{"formula": "CdPt3O6", "sg": "Cmmm, #65", "xc": "HSE06", "theoretical bandgap [eV]": 1.24}
{"formula": "RbAlSi3O8", "sg": "P-1", "xc": "HSE06", "theoretical bandgap [eV]": 6.80}
{"formula": "Sr2CdO2I2", "sg": "C2/m, #12", "xc": "HSEsol", "theoretical bandgap [eV]": 4.03}
{"formula": "InSbS", "sg": "Pnma, #62", "xc": "HSE06", "theoretical bandgap [eV]": 1.68}
{"formula": "bismuth tellurochloride (BiTeCl)", "sg": "P6_3mc, #186", "xc": "HSE06+D3", "theoretical bandgap [eV]": 1.71, "measured": "band gap 0.77 eV (an absorption edge that doping may raise slightly, at 5 K, by infrared transmission, on thin flakes)"}
{"formula": "Ba2YPaO6", "sg": "Fm-3m, #225", "xc": "HSE06", "theoretical bandgap [eV]": 5.54}
{"formula": "Mg2AlAsN4", "sg": "Pmn2_1, #31", "xc": "DD-r²SCANH with spin-orbit coupling", "theoretical bandgap [eV]": 4.89}
{"formula": "Nb2Mn3Ir", "sg": "P6_3/mmc, #194", "xc": "r2SCAN", "theoretical bandgap [eV]": 0.00}
{"formula": "Sr5Bi2O2", "sg": "Ima2, #46", "xc": "HSE06", "theoretical bandgap [eV]": 1.55}
{"formula": "Tm3B5O12", "sg": "Pmna, #53", "xc": "HSE06", "remark": "4f levels left out", "theoretical bandgap [eV]": 7.16}
{"formula": "MgHfN2", "sg": "I4_1/amd, #141", "xc": "DD-RSH-CAM with spin-orbit coupling", "theoretical bandgap [eV]": 1.96}
{"formula": "LaNb7O12", "sg": "P2_1/c, #14", "xc": "DD-RSH-CAM with r²SCAN's spin-orbit coupling", "theoretical bandgap [eV]": 1.22}
{"formula": "Y2ReO5", "sg": "P4/n, #85", "xc": "r2SCAN", "theoretical bandgap [eV]": 1.18}
{"formula": "Cs2HfTe3", "sg": "C2/c", "xc": "HSE06", "theoretical bandgap [eV]": 1.71}
{"formula": "Cu3AlSe4", "sg": "I-42m", "xc": "HSE06", "theoretical bandgap [eV]": 0.00}
{"formula": "SnP2Se6", "sg": "R3, #146", "xc": "HSE06", "theoretical bandgap [eV]": 1.19}
{"formula": "SrBi2O6", "sg": "P-31m, #162", "xc": "HSE06", "theoretical bandgap [eV]": 2.77, "measured": "optical gap 2.0 eV (diffuse reflectance)"}
{"formula": "Ba7SiN6", "sg": "Pbcn, #60", "xc": "HSE06", "theoretical bandgap [eV]": 1.87}
{"formula": "BaGa2SiS6", "sg": "P1, #1", "xc": "HSE06", "theoretical bandgap [eV]": 3.75, "measured": "BaGa2SiS6 (alloy, R3): band gap 3.75 eV"}
{"formula": "ErBiO3", "sg": "R3c, #161", "xc": "HSE06", "remark": "4f levels left out", "theoretical bandgap [eV]": 4.28}
{"formula": "CaZnSi2As4", "sg": "I-4", "xc": "HSE06", "theoretical bandgap [eV]": 1.10}
{"formula": "PtIn6Ga2O8", "sg": "Fm-3m, #225", "xc": "DD-r²SCANH with spin-orbit coupling", "theoretical bandgap [eV]": 1.73}
{"formula": "LaNbO3(TeO3)", "sg": "P-1", "xc": "HSE06", "theoretical bandgap [eV]": 4.93}
{"formula": "Mg2SnSe4", "sg": "Pnma, #62", "xc": "HSE06", "theoretical bandgap [eV]": 2.37}